| crystal | symmetry | case | functional | calculated band gap [eV] | observed |
|---|---|---|---|---|---|
| rhombohedral germanium selenide (112̄0) surface | No. 160 | d_slab = 21.5 Å | LDA | 0.40 | bulk GeSe (Pnma): band gap 1.0 eV (single crystal, optical absorption) |